Relaxed structures from a DFT study of Li on Y's site in YOF (R-3m)

They can include metastable forms and reference structures, such as a clean host or a free molecule. Learned potentials proposed many of the starting structures, and made any amorphous part.

A periodic cell (F22LiO22Y21, charge -2), relaxed in r2SCAN:
66
Lattice="7.5924 -6.5752 0 -7.5924 -2.1917 6.2998 -1.8981 -7.6711 -6.2998" pbc="T T T"
F 0.032 -8.794 -5.638
Y 1.924 -9.87 -4.564
Y 3.826 -13.174 -4.519
Y -1.892 -9.846 -4.535
O -1.89 -7.677 -4.121
O 0.035 -10.95 -4.011
O 3.819 -10.968 -4.01
O 1.917 -7.688 -4.03
O 0.012 -13.139 -2.278
O -5.716 -9.877 -2.316
O -1.9 -9.924 -2.326
O 1.923 -9.872 -2.311
O 5.686 -9.85 -2.296
O -3.846 -6.555 -2.305
O 0.065 -6.549 -2.312
Li -1.895 -7.69 -2.126
Y -3.769 -10.915 -1.751
Y 3.816 -11.014 -1.729
Y -0.018 -10.906 -1.736
Y -5.643 -7.667 -1.726
Y 1.855 -7.677 -1.742
Y 5.681 -7.671 -1.733
Y -0.035 -4.438 -1.717
F -5.684 -12.061 -0.696
F -1.899 -12.059 -0.683
F 1.883 -12.034 -0.652
F -7.592 -8.78 -0.694
F 3.785 -8.775 -0.679
F 1.922 -5.461 -0.656
F -0.017 -2.177 -0.687
F -3.943 -8.851 -0.61
F 0.128 -8.844 -0.617
F -1.898 -5.329 -0.605
F -1.886 -14.222 0.668
F -3.775 -11.004 0.696
F -0.032 -10.986 0.713
F 5.657 -7.677 0.669
F -5.733 -7.634 0.716
F 1.916 -7.64 0.703
F -3.847 -4.382 0.717
F 0.044 -4.369 0.716
F 3.817 -4.382 0.691
F -1.907 -7.659 0.822
Y -1.901 -12.058 1.744
Y -3.786 -8.75 1.708
Y 3.779 -8.772 1.729
Y -0.036 -8.743 1.701
Y -1.902 -5.493 1.71
Y -7.606 -8.783 1.776
Y -5.727 -5.476 1.753
Y 1.92 -5.466 1.757
O -1.912 -9.871 2.299
O 1.862 -9.856 2.289
O -7.616 -6.569 2.31
O -3.825 -6.56 2.306
O 0.024 -6.556 2.3
O 3.796 -6.59 2.295
O -1.92 -3.287 2.266
O -3.802 -8.76 4.011
O -0.016 -8.755 4.005
O -5.709 -5.476 4.024
O -1.893 -5.479 4.002
Y -3.797 -6.57 4.564
Y 0.008 -6.561 4.566
Y -5.711 -3.281 4.562
F -1.896 -7.664 5.607

A periodic cell (F22LiO22Y21), relaxed in r2SCAN:
66
Lattice="7.5924 -6.5752 0 -7.5924 -2.1917 6.2998 -1.8981 -7.6711 -6.2998" pbc="T T T"
F -0.154 -8.684 -5.499
Y 3.722 -13.117 -4.692
Y -1.951 -9.913 -4.515
Y 1.883 -9.831 -4.535
O 0.017 -10.951 -4.026
O -1.973 -7.637 -3.984
O 1.908 -7.636 -4.036
O 1.917 -14.2 -3.914
O 3.769 -11.004 -3.929
O -2.832 -7.152 -2.852
O -1.921 -9.969 -2.331
O 1.89 -9.813 -2.254
O 5.703 -9.772 -2.323
O 0.059 -6.537 -2.28
O -0.026 -13.135 -2.228
Y -0.058 -10.899 -1.761
Y 5.701 -7.621 -1.769
Y -3.806 -10.922 -1.73
Y 3.854 -10.758 -1.691
Y -5.824 -7.833 -1.68
Y 1.865 -7.617 -1.729
Y -0.063 -4.419 -1.691
Li -1.514 -7.841 -1.589
F 2.533 -12.423 -1.212
F -7.621 -8.797 -0.677
F 3.816 -8.71 -0.676
F -0.04 -2.177 -0.665
F -5.795 -12.022 -0.618
F -1.935 -12.047 -0.642
F -4.011 -8.81 -0.627
F 0.007 -8.786 -0.634
F 1.915 -5.458 -0.635
F -1.997 -5.267 -0.62
F 0.189 -11.126 0.523
F -1.913 -14.253 0.693
F -3.814 -11.015 0.717
F -1.924 -7.624 0.729
F 1.925 -7.638 0.72
F 5.666 -7.637 0.693
F -5.823 -7.547 0.693
F 0.006 -4.37 0.725
F 3.798 -4.371 0.683
F -4.002 -4.326 0.672
Y -1.916 -12.063 1.725
Y -3.774 -8.735 1.684
Y -0.027 -8.702 1.701
Y -1.939 -5.493 1.707
Y 3.744 -8.767 1.755
Y -7.584 -8.715 1.832
Y -5.731 -5.465 1.821
Y 1.896 -5.454 1.776
O -1.869 -9.866 2.219
O 1.809 -9.844 2.33
O -3.836 -6.551 2.296
O -7.647 -6.542 2.342
O -0.009 -6.532 2.303
O -1.977 -3.299 2.254
O -3.788 -8.743 3.984
O -0.04 -8.714 4.014
O -5.738 -5.484 4.039
O -1.94 -5.454 4.024
O -3.87 -2.268 3.983
Y -3.832 -6.553 4.558
Y -0.038 -6.528 4.567
Y -5.776 -3.303 4.593
F -1.923 -7.641 5.602

A periodic cell (F22LiO22Y21, charge +2), relaxed in r2SCAN with forces of up to 0.18 eV/Å left:
66
Lattice="7.5924 -6.5752 0 -7.5924 -2.1917 6.2998 -1.8981 -7.6711 -6.2998" pbc="T T T"
F -0.324 -8.63 -5.316
Y 3.637 -13.008 -4.775
Y -1.894 -10.091 -4.514
Y 1.849 -9.782 -4.547
O 3.692 -10.929 -4.052
O 0.098 -11.014 -3.993
O 1.835 -7.587 -3.999
O 1.982 -14.205 -3.916
O -2.555 -6.255 -2.949
O -1.499 -7.237 -2.784
O 5.679 -9.767 -2.398
O -0.059 -13.213 -2.262
O -1.9 -10.058 -2.321
O -0.243 -6.586 -2.343
O 1.962 -9.807 -2.239
Y 0.034 -10.978 -1.757
Y -3.83 -10.991 -1.749
Y 3.902 -10.85 -1.734
Y -5.821 -7.831 -1.707
Y 1.913 -7.698 -1.72
Y -0.104 -4.297 -1.729
F 2.293 -12.31 -1.183
Li -1.891 -8.42 -1.165
F 1.711 -5.554 -0.916
F -3.854 -8.679 -0.81
F -7.585 -8.85 -0.674
F 0.017 -8.803 -0.68
F -0.086 -2.204 -0.686
F -1.98 -12.159 -0.628
F -5.886 -12.014 -0.573
F 3.98 -8.664 -0.602
F -1.917 -5.138 -0.55
F 0.118 -11.104 0.543
F -3.862 -10.904 0.647
F -5.778 -7.606 0.638
F 3.667 -4.481 0.565
F -4.011 -4.34 0.619
F -1.92 -14.451 0.683
F -1.94 -7.668 0.658
F 1.966 -7.622 0.678
F 0.119 -4.394 0.715
F -1.415 -0.834 1.109
Y -1.928 -12.058 1.678
Y -7.544 -8.66 1.655
Y -3.797 -8.742 1.663
Y -0.018 -8.721 1.664
Y -1.961 -5.538 1.686
Y 3.768 -8.801 1.756
Y 1.892 -5.515 1.78
Y -5.726 -5.448 1.756
O -1.88 -9.864 2.177
O -1.972 -3.354 2.222
O 1.84 -9.83 2.29
O -7.628 -6.563 2.292
O -3.864 -6.575 2.251
O -0.04 -6.564 2.27
O -3.807 -8.787 3.939
O -0.031 -8.737 3.972
O -5.763 -5.456 3.983
O -1.997 -5.5 4.02
O -3.853 -2.281 3.987
Y -1.892 -9.815 4.441
Y -3.896 -6.588 4.503
Y -0.083 -6.569 4.526
Y -5.778 -3.306 4.541
F -1.982 -7.716 5.58

A periodic cell (F22LiO22Y21, charge +4), relaxed in r2SCAN with forces of up to 0.21 eV/Å left:
66
Lattice="7.5924 -6.5752 0 -7.5924 -2.1917 6.2998 -1.8981 -7.6711 -6.2998" pbc="T T T"
F -0.317 -8.6 -5.309
Y 3.565 -13.034 -4.856
Y -1.888 -10.071 -4.535
Y 1.861 -9.778 -4.526
O 0.095 -10.988 -3.98
O 3.723 -11.011 -4.01
O 1.966 -14.194 -3.934
O 1.84 -7.574 -3.949
O -1.826 -7.207 -2.945
O -2.977 -6.554 -2.665
O -0.689 -6.581 -2.532
O 5.686 -9.772 -2.412
O -0.03 -13.186 -2.258
O -1.886 -9.986 -2.316
O 1.982 -9.823 -2.249
Y -3.831 -10.988 -1.73
Y 0.062 -10.963 -1.742
Y 3.899 -10.826 -1.689
Y -5.755 -7.79 -1.737
Y 2.038 -7.732 -1.673
Y -0.084 -4.233 -1.687
F 2.287 -12.269 -1.131
F 1.585 -5.628 -1.094
Li -1.906 -8.507 -1.032
F -7.559 -8.805 -0.722
F 0.042 -8.752 -0.707
F -3.833 -8.746 -0.743
F -0.058 -2.173 -0.692
F -1.964 -12.148 -0.637
F -5.852 -11.989 -0.561
F 3.969 -8.677 -0.631
F -1.89 -5.145 -0.571
F 3.61 -4.515 0.516
F 0.114 -11.129 0.576
F -5.714 -7.579 0.609
F -3.837 -10.953 0.728
F -1.916 -7.664 0.678
F 1.997 -7.586 0.674
F 0.157 -4.376 0.69
F -3.947 -4.332 0.654
F -1.911 -14.499 0.807
F -1.524 -0.889 1.037
Y -7.425 -8.654 1.511
Y -1.907 -12.058 1.676
Y -3.754 -8.748 1.681
Y 0.017 -8.707 1.657
Y -1.951 -5.533 1.68
Y 3.815 -8.78 1.757
Y 1.883 -5.504 1.804
Y -5.686 -5.427 1.75
O -1.836 -9.866 2.18
O 1.881 -9.813 2.276
O -3.851 -6.575 2.251
O -0.03 -6.549 2.285
O -1.924 -3.354 2.253
O -7.59 -6.636 2.35
O -3.754 -8.781 3.952
O 0.006 -8.721 3.955
O -1.99 -5.487 4.01
O -5.742 -5.42 3.977
O -3.814 -2.253 3.98
Y -1.844 -9.806 4.442
Y -3.886 -6.572 4.483
Y -0.064 -6.549 4.523
Y -5.734 -3.278 4.526
F -1.942 -7.678 5.541

A periodic cell (F22LiO22Y21, charge -1, atomic moments summing to 0.8 μB), relaxed in r2SCAN with forces of up to 0.13 eV/Å left:
66
Lattice="7.5924 -6.5752 0 -7.5924 -2.1917 6.2998 -1.8981 -7.6711 -6.2998" pbc="T T T"
F -0.031 -8.759 -5.608
Y -1.896 -9.932 -4.554
Y 1.914 -9.86 -4.575
Y 3.752 -13.131 -4.539
O -1.895 -7.687 -4.061
O 0.031 -10.961 -4.018
O 3.807 -10.955 -4.028
O 1.92 -7.681 -4.036
O -1.898 -9.888 -2.352
O 0.014 -13.143 -2.287
O -5.713 -9.874 -2.32
O 1.927 -9.87 -2.313
O 5.69 -9.853 -2.314
O -3.803 -6.571 -2.337
O 0.025 -6.568 -2.341
Y 3.829 -10.996 -1.737
Y -3.792 -10.921 -1.749
Y 0.006 -10.914 -1.737
Y -5.648 -7.677 -1.733
Y 1.863 -7.682 -1.744
Y 5.683 -7.665 -1.747
Li -1.911 -7.639 -1.706
Y -0.035 -4.424 -1.735
F -1.899 -12.055 -0.696
F 1.907 -12.052 -0.689
F -5.708 -12.043 -0.687
F -7.586 -8.773 -0.695
F -3.887 -8.82 -0.655
F 0.087 -8.819 -0.654
F 3.808 -8.763 -0.681
F 1.897 -5.482 -0.689
F -0.018 -2.19 -0.692
F -1.896 -5.372 -0.64
F -1.89 -14.287 0.692
F -3.782 -10.987 0.677
F -0.011 -10.984 0.682
F 1.913 -7.654 0.687
F 5.717 -7.652 0.695
F -5.711 -7.646 0.695
F -3.836 -4.378 0.691
F 0.035 -4.383 0.697
F 3.796 -4.384 0.678
F -1.901 -7.663 0.758
Y -1.898 -12.052 1.723
Y -3.772 -8.753 1.695
Y 3.781 -8.775 1.72
Y -0.029 -8.746 1.69
Y -5.71 -5.467 1.736
Y -1.909 -5.505 1.703
Y 1.906 -5.481 1.745
Y -7.538 -8.743 1.762
O -1.9 -9.872 2.284
O 1.87 -9.854 2.283
O -7.604 -6.563 2.286
O -3.82 -6.563 2.292
O 0.013 -6.561 2.295
O 3.79 -6.587 2.284
O -1.92 -3.298 2.263
O -3.801 -8.763 3.996
O -0.016 -8.755 4
O -5.713 -5.476 4.01
O -1.904 -5.476 4.002
Y -3.805 -6.572 4.552
Y 0.004 -6.561 4.557
Y -5.717 -3.281 4.553
F -1.906 -7.664 5.61

A periodic cell (F22LiO22Y21, charge +1, atomic moments summing to 0.9 μB), relaxed in r2SCAN with forces of up to 0.30 eV/Å left:
66
Lattice="7.5924 -6.5752 0 -7.5924 -2.1917 6.2998 -1.8981 -7.6711 -6.2998" pbc="T T T"
F -0.461 -8.515 -5.181
Y 3.674 -13.05 -4.736
Y 1.927 -9.83 -4.553
O 0.09 -11.007 -4.045
O 3.795 -10.966 -3.999
O -2.507 -7.216 -2.904
O -1.886 -10.021 -2.36
O 5.71 -9.808 -2.36
O -3.643 -6.646 -2.397
O 0.09 -6.505 -2.43
O -0.008 -13.204 -2.301
O 1.954 -9.796 -2.277
Y -3.798 -10.965 -1.757
Y 0.044 -10.962 -1.77
Y 1.853 -7.618 -1.781
Y 5.727 -7.644 -1.816
Y -0.03 -4.409 -1.776
Y 3.861 -10.808 -1.702
Y -5.756 -7.771 -1.728
Li -1.804 -8.254 -1.289
F 2.073 -12.149 -0.94
F -7.546 -8.83 -0.7
F -3.836 -8.793 -0.725
F 0.026 -8.786 -0.716
F 1.905 -5.466 -0.702
F -1.934 -5.278 -0.659
F 0.023 -2.204 -0.692
F -1.879 -12.186 -0.641
F -5.911 -11.936 -0.565
F 3.979 -8.7 -0.623
F -3.77 -11.013 0.627
F 0.09 -10.989 0.573
F 1.946 -7.662 0.649
F -5.705 -7.607 0.637
F 3.816 -4.363 0.609
F -3.906 -4.343 0.643
F -1.89 -7.678 0.655
F 0.046 -4.417 0.689
F -1.882 -14.506 0.796
F -1.602 -0.956 0.933
Y 0.005 -8.739 1.643
Y -1.886 -12.037 1.688
Y -3.744 -8.76 1.651
Y 3.799 -8.773 1.727
Y -7.437 -8.641 1.714
Y -1.933 -5.534 1.66
Y 1.904 -5.511 1.721
Y -5.687 -5.437 1.702
Y -0.007 -2.425 1.741
O -1.861 -9.866 2.218
O -5.632 -9.848 2.193
O -3.815 -6.579 2.234
O -7.595 -6.494 2.231
O -1.957 -3.359 2.231
O 1.883 -9.831 2.272
O -0.011 -6.567 2.266
O 3.834 -6.545 2.302
O -5.704 -5.476 3.947
O -3.779 -8.766 3.952
O -0.008 -8.745 3.96
O -1.947 -5.488 4.02
O -3.81 -2.227 3.964
Y -3.842 -6.584 4.496
Y -0.024 -6.575 4.517
Y -5.743 -3.297 4.498
F -1.92 -7.697 5.585

A periodic cell (F22LiO22Y21, charge +3, atomic moments summing to 0.9 μB), relaxed in r2SCAN with forces of up to 0.27 eV/Å left:
66
Lattice="7.5924 -6.5752 0 -7.5924 -2.1917 6.2998 -1.8981 -7.6711 -6.2998" pbc="T T T"
F -0.333 -8.583 -5.266
Y 3.565 -13.013 -4.841
Y -1.88 -10.08 -4.506
Y 1.865 -9.758 -4.526
O 3.71 -10.974 -4.054
O 0.12 -10.996 -3.992
O 1.967 -14.192 -3.928
O 1.842 -7.553 -3.941
O -1.862 -7.231 -2.9
O -3.02 -6.55 -2.636
O -0.701 -6.6 -2.512
O 5.677 -9.77 -2.406
O -0.034 -13.2 -2.251
O -1.872 -10.051 -2.297
O 1.994 -9.821 -2.246
Y 0.072 -10.975 -1.753
Y -3.814 -10.998 -1.738
Y 3.899 -10.834 -1.711
Y -5.754 -7.802 -1.735
Y 2.051 -7.737 -1.675
Y -0.087 -4.228 -1.713
F 2.274 -12.27 -1.139
Li -1.883 -8.517 -1.064
F 1.55 -5.646 -1.125
F -3.828 -8.732 -0.761
F -7.552 -8.817 -0.703
F 0.068 -8.742 -0.707
F -0.06 -2.174 -0.687
F -1.978 -12.207 -0.601
F 3.986 -8.666 -0.62
F -1.887 -5.136 -0.57
F -5.868 -11.996 -0.548
F 3.597 -4.554 0.49
F 0.116 -11.089 0.556
F -5.709 -7.582 0.608
F -3.962 -4.328 0.628
F -3.843 -10.915 0.697
F -1.912 -7.664 0.661
F 2.005 -7.576 0.672
F 0.168 -4.374 0.686
F -1.914 -14.538 0.83
F -1.488 -0.866 1.084
Y -7.433 -8.628 1.536
Y -1.911 -12.046 1.678
Y -3.755 -8.738 1.679
Y 0.017 -8.708 1.658
Y -1.949 -5.526 1.679
Y -5.697 -5.422 1.749
Y 3.817 -8.785 1.76
Y 1.884 -5.505 1.813
O -1.839 -9.859 2.178
O -3.849 -6.569 2.237
O -1.932 -3.353 2.235
O 1.88 -9.809 2.271
O -7.591 -6.593 2.315
O -0.033 -6.549 2.276
O -3.745 -8.773 3.956
O 0.009 -8.726 3.961
O -1.989 -5.494 4.013
O -5.74 -5.423 3.979
O -3.812 -2.26 3.985
Y -1.84 -9.802 4.439
Y -3.88 -6.568 4.471
Y -0.068 -6.563 4.515
Y -5.735 -3.281 4.519
F -1.934 -7.686 5.554

A periodic cell (F22LiO22Y21, charge +3, atomic moments summing to 0.9 μB), relaxed in r2SCAN with forces of up to 0.18 eV/Å left:
66
Lattice="7.5924 -6.5752 0 -7.5924 -2.1917 6.2998 -1.8981 -7.6711 -6.2998" pbc="T T T"
F -0.342 -8.595 -5.267
Y 3.58 -13.003 -4.83
Y -1.899 -10.092 -4.512
Y 1.852 -9.776 -4.537
O 0.099 -11.006 -3.997
O 3.705 -10.965 -4.03
O 1.832 -7.557 -3.979
O 1.975 -14.2 -3.94
O -2.6 -6.348 -2.854
O -1.572 -7.216 -2.754
O 5.687 -9.757 -2.399
O -0.05 -13.208 -2.259
O -1.898 -10.052 -2.311
O -0.383 -6.626 -2.337
O 1.961 -9.799 -2.244
Y -3.838 -10.999 -1.751
Y 0.032 -10.98 -1.761
Y 3.889 -10.785 -1.706
Y -5.801 -7.822 -1.742
Y 1.972 -7.705 -1.699
Y -0.096 -4.249 -1.699
F 2.378 -12.331 -1.262
Li -1.908 -8.54 -1.062
F 1.649 -5.582 -0.991
F -3.851 -8.708 -0.791
F -7.573 -8.837 -0.698
F 0.028 -8.81 -0.67
F -0.077 -2.18 -0.675
F -1.987 -12.176 -0.621
F -5.889 -11.99 -0.559
F 3.97 -8.651 -0.615
F -1.925 -5.162 -0.579
F 0.123 -11.16 0.541
F 3.63 -4.485 0.534
F -5.751 -7.562 0.593
F -4.013 -4.334 0.617
F -1.921 -14.49 0.746
F -3.857 -10.921 0.681
F -1.934 -7.667 0.661
F 1.972 -7.603 0.672
F 0.119 -4.39 0.695
F -1.411 -0.815 1.129
Y -7.459 -8.635 1.537
Y -1.92 -12.061 1.678
Y -3.775 -8.744 1.669
Y -0.002 -8.706 1.668
Y -1.967 -5.53 1.678
Y 3.774 -8.801 1.757
Y 1.876 -5.509 1.789
Y -5.719 -5.438 1.769
O -1.858 -9.866 2.169
O -3.867 -6.577 2.245
O -1.968 -3.353 2.218
O 1.845 -9.826 2.28
O -7.62 -6.618 2.332
O -0.046 -6.549 2.271
O -3.785 -8.786 3.941
O -0.018 -8.722 3.969
O -2.007 -5.497 4.013
O -5.762 -5.439 3.988
O -3.845 -2.274 3.977
Y -1.865 -9.8 4.434
Y -3.897 -6.581 4.487
Y -0.087 -6.559 4.518
Y -5.768 -3.292 4.527
F -1.977 -7.7 5.562

A periodic cell (F22LiO22Y21, charge +1, atomic moments summing to 0.8 μB), relaxed in r2SCAN with forces of up to 0.45 eV/Å left:
66
Lattice="7.5924 -6.5752 0 -7.5924 -2.1917 6.2998 -1.8981 -7.6711 -6.2998" pbc="T T T"
F -0.264 -8.629 -5.374
Y 3.649 -13.071 -4.757
Y -1.939 -10.007 -4.55
Y 1.886 -9.827 -4.532
O 0.029 -10.977 -4.036
O 1.959 -14.191 -3.908
O 3.775 -11.032 -3.925
O -2.106 -7.545 -3.81
O -2.803 -7.122 -2.728
O -1.921 -9.971 -2.362
O 1.896 -9.802 -2.257
O 5.705 -9.776 -2.328
O 0.048 -6.553 -2.306
O -0.03 -13.149 -2.235
Y -0.058 -10.902 -1.767
Y 5.711 -7.626 -1.78
Y -3.806 -10.929 -1.733
Y 3.846 -10.724 -1.67
Y -5.847 -7.833 -1.665
Y 1.875 -7.61 -1.734
Y -0.054 -4.419 -1.712
Li -1.446 -7.774 -1.324
F 2.564 -12.436 -1.235
F -7.61 -8.826 -0.664
F -3.982 -8.784 -0.667
F 1.901 -5.463 -0.654
F -1.999 -5.309 -0.663
F -0.008 -2.204 -0.674
F -1.933 -12.075 -0.64
F -5.853 -11.986 -0.581
F 0.049 -8.793 -0.622
F 3.856 -8.678 -0.648
F 0.19 -11.134 0.514
F -1.907 -14.34 0.727
F -3.807 -11.024 0.704
F -5.816 -7.554 0.684
F -1.895 -7.639 0.671
F 1.945 -7.627 0.732
F 5.781 -7.603 0.738
F 0.001 -4.394 0.717
F 3.777 -4.362 0.652
F -3.991 -4.323 0.659
Y -1.903 -12.065 1.719
Y -3.751 -8.75 1.665
Y -0.007 -8.712 1.705
Y -1.946 -5.506 1.695
Y 3.758 -8.772 1.756
Y -7.515 -8.695 1.804
Y -5.718 -5.46 1.799
Y 1.892 -5.478 1.775
O -1.853 -9.871 2.211
O -5.663 -9.823 2.246
O -1.978 -3.321 2.24
O 1.827 -9.843 2.324
O -3.826 -6.568 2.266
O -7.636 -6.541 2.327
O -0.02 -6.541 2.303
O -3.778 -8.747 3.968
O -0.034 -8.717 4.014
O -5.73 -5.489 4.009
O -1.956 -5.456 4.023
O -3.86 -2.263 3.978
Y -3.844 -6.56 4.53
Y -0.047 -6.531 4.561
Y -5.77 -3.31 4.573
F -1.943 -7.639 5.595

A periodic cell (F22LiO22Y21, charge -1, atomic moments summing to 0.8 μB), relaxed in r2SCAN with forces of up to 0.15 eV/Å left:
66
Lattice="7.5924 -6.5752 0 -7.5924 -2.1917 6.2998 -1.8981 -7.6711 -6.2998" pbc="T T T"
F -0.054 -8.767 -5.628
Y 1.893 -9.869 -4.58
Y 3.754 -13.144 -4.532
Y -1.912 -9.911 -4.535
O 0.011 -10.955 -4.016
O 3.784 -10.966 -4.033
O -1.882 -7.665 -4.032
O 1.893 -7.688 -4.047
O 0.028 -6.563 -2.38
O -0.019 -13.146 -2.3
O -5.733 -9.881 -2.322
O -1.94 -9.915 -2.335
O 1.914 -9.879 -2.317
O 5.662 -9.852 -2.327
O -3.85 -6.582 -2.33
Y -3.817 -10.947 -1.758
Li -2.241 -7.92 -1.826
Y 5.664 -7.667 -1.752
Y 3.804 -11.018 -1.74
Y -0.032 -10.92 -1.741
Y -5.688 -7.676 -1.747
Y 1.861 -7.715 -1.749
Y -0.071 -4.396 -1.738
F -5.738 -12.06 -0.692
F -1.925 -12.078 -0.694
F 1.866 -12.052 -0.691
F -7.613 -8.777 -0.712
F -3.89 -8.816 -0.674
F 0.084 -8.826 -0.662
F 3.8 -8.769 -0.677
F 1.854 -5.492 -0.719
F -0.047 -2.195 -0.704
F -1.904 -5.341 -0.638
F -1.914 -14.287 0.673
F -3.807 -10.995 0.665
F -0.045 -10.987 0.682
F -5.733 -7.652 0.676
F 1.897 -7.651 0.675
F 5.718 -7.642 0.706
F -3.866 -4.391 0.684
F 0.029 -4.369 0.701
F 3.769 -4.398 0.671
F -1.93 -7.67 0.766
Y -1.925 -12.059 1.714
Y -7.572 -8.755 1.706
Y -3.797 -8.759 1.688
Y 3.762 -8.778 1.717
Y -0.056 -8.748 1.678
Y -5.737 -5.473 1.725
Y -1.932 -5.51 1.687
Y 1.883 -5.482 1.737
O -1.928 -9.877 2.278
O 1.849 -9.856 2.27
O -7.628 -6.573 2.281
O -3.85 -6.571 2.287
O -0.01 -6.564 2.281
O 3.767 -6.592 2.275
O -1.943 -3.305 2.251
O -3.827 -8.776 3.99
O -0.039 -8.761 3.987
O -5.74 -5.477 4
O -1.933 -5.488 3.989
Y -3.834 -6.583 4.545
Y -0.027 -6.569 4.544
Y -5.738 -3.286 4.541
F -1.932 -7.669 5.598

A periodic cell (F22LiO22Y21, charge -1, atomic moments summing to 0.8 μB), relaxed in r2SCAN with forces of up to 0.11 eV/Å left:
66
Lattice="7.5924 -6.5752 0 -7.5924 -2.1917 6.2998 -1.8981 -7.6711 -6.2998" pbc="T T T"
F -0.072 -8.748 -5.569
Y 3.723 -13.124 -4.513
Y -1.919 -9.923 -4.501
Y 1.892 -9.857 -4.542
O 0.013 -10.96 -3.986
O 3.784 -10.939 -4.004
O -1.922 -7.66 -4.028
O 1.904 -7.683 -4.018
O -0.014 -13.151 -2.266
O -5.733 -9.878 -2.285
O -1.916 -9.908 -2.297
O 1.902 -9.862 -2.27
O 5.666 -9.843 -2.294
O 0.038 -6.551 -2.322
O -3.876 -6.546 -2.328
Y 3.808 -10.994 -1.711
Y -3.81 -10.929 -1.719
Y -0.013 -10.936 -1.711
Y -5.676 -7.682 -1.713
Y 1.847 -7.676 -1.723
Y 5.663 -7.665 -1.719
Y -0.06 -4.418 -1.708
Li -1.795 -8.028 -1.461
F -1.912 -12.071 -0.656
F 1.875 -12.055 -0.657
F -7.608 -8.769 -0.666
F 0.001 -8.792 -0.655
F 1.877 -5.475 -0.654
F -0.04 -2.196 -0.664
F -5.742 -12.044 -0.646
F -3.888 -8.81 -0.635
F 3.801 -8.759 -0.643
F -1.919 -5.328 -0.6
F -1.92 -14.286 0.716
F -3.798 -10.981 0.694
F -0.029 -10.961 0.706
F -1.925 -7.667 0.744
F 1.873 -7.671 0.697
F -5.729 -7.645 0.722
F 5.714 -7.641 0.732
F -3.87 -4.378 0.724
F 0.021 -4.375 0.738
F 3.774 -4.386 0.707
Y -1.922 -12.045 1.749
Y -3.799 -8.75 1.721
Y -0.047 -8.746 1.726
Y -1.93 -5.499 1.725
Y 3.758 -8.779 1.751
Y -7.561 -8.734 1.791
Y -5.731 -5.466 1.764
Y 1.878 -5.483 1.767
O -1.923 -9.858 2.308
O 1.847 -9.851 2.316
O -7.629 -6.551 2.306
O -3.834 -6.564 2.317
O -0.019 -6.566 2.317
O 3.754 -6.6 2.299
O -1.942 -3.298 2.291
O -3.824 -8.763 4.024
O -0.036 -8.756 4.031
O -5.732 -5.476 4.035
O -1.927 -5.474 4.033
Y -3.83 -6.57 4.579
Y -0.022 -6.564 4.583
Y -5.739 -3.284 4.586
F -1.934 -7.664 5.632

A periodic cell (F22LiO22Y21, charge -2), relaxed in r2SCAN with forces of up to 0.14 eV/Å left:
66
Lattice="7.5924 -6.5752 0 -7.5924 -2.1917 6.2998 -1.8981 -7.6711 -6.2998" pbc="T T T"
F 0.045 -8.791 -5.641
Y 1.926 -9.867 -4.566
Y 3.824 -13.171 -4.511
Y -1.892 -9.845 -4.542
O -1.887 -7.679 -4.135
O 0.035 -10.951 -4.017
O 3.82 -10.96 -4.014
O 1.916 -7.687 -4.027
O 0.008 -13.137 -2.28
O -5.716 -9.881 -2.317
O -1.888 -9.913 -2.329
O 1.916 -9.873 -2.311
O 5.692 -9.848 -2.299
O 0.052 -6.566 -2.312
O -3.883 -6.526 -2.313
Li -1.732 -7.757 -2.101
Y -3.763 -10.91 -1.752
Y 3.811 -11.004 -1.728
Y -0.016 -10.912 -1.74
Y -5.644 -7.664 -1.725
Y 1.863 -7.677 -1.745
Y 5.68 -7.67 -1.735
Y -0.037 -4.443 -1.718
F -5.678 -12.066 -0.697
F -1.901 -12.047 -0.689
F -7.6 -8.778 -0.693
F 3.782 -8.77 -0.688
F 1.914 -5.472 -0.667
F -0.018 -2.171 -0.681
F 1.872 -12.037 -0.642
F -3.947 -8.848 -0.612
F 0.108 -8.832 -0.624
F -1.9 -5.321 -0.602
F -1.886 -14.209 0.662
F -3.774 -10.996 0.696
F -0.033 -10.985 0.717
F 5.644 -7.681 0.668
F -5.728 -7.636 0.723
F 1.916 -7.647 0.703
F -3.849 -4.374 0.715
F 0.049 -4.372 0.711
F 3.816 -4.392 0.689
F -1.91 -7.657 0.82
Y -1.902 -12.056 1.743
Y 3.778 -8.771 1.731
Y -3.787 -8.749 1.705
Y -0.036 -8.743 1.699
Y -1.901 -5.49 1.708
Y -7.608 -8.783 1.768
Y -5.727 -5.477 1.755
Y 1.919 -5.468 1.756
O -1.912 -9.867 2.298
O 1.86 -9.859 2.291
O -7.615 -6.575 2.31
O -3.824 -6.552 2.306
O 0.022 -6.557 2.297
O 3.793 -6.593 2.296
O -1.914 -3.284 2.268
O -3.801 -8.755 4.008
O -0.017 -8.754 4.001
O -5.713 -5.478 4.028
O -1.891 -5.476 4
Y -3.795 -6.566 4.563
Y 0.007 -6.562 4.565
Y -5.712 -3.281 4.56
F -1.891 -7.664 5.606
